Calculated properties

DFT (PBEsol) gives SiSn (Imm2) (-3% uniaxial strain along [001]) a volume of 27.9 Å³/atom.
GFN1-xTB (tight binding) gives orthorhombic Ge1 Si1 Sn2 (Pmm2, no. 25) (external pressure of 0.5 GPa) a volume of 27.4 Å³/atom.
HSE06+D3(BJ) predicts that VSn3Se8 (P2/m) (remark: doubtful: it relaxed to a cell whose proportions differ from the given one's by over 8%) has a volume of 22.9 Å³/atom.
r2SCAN meta-GGA gives 10H-zinc sulfide a volume of 19.6 Å³/atom. As measured, it has a volume of 19.76 Å³/atom (10-layer polytype, diffraction).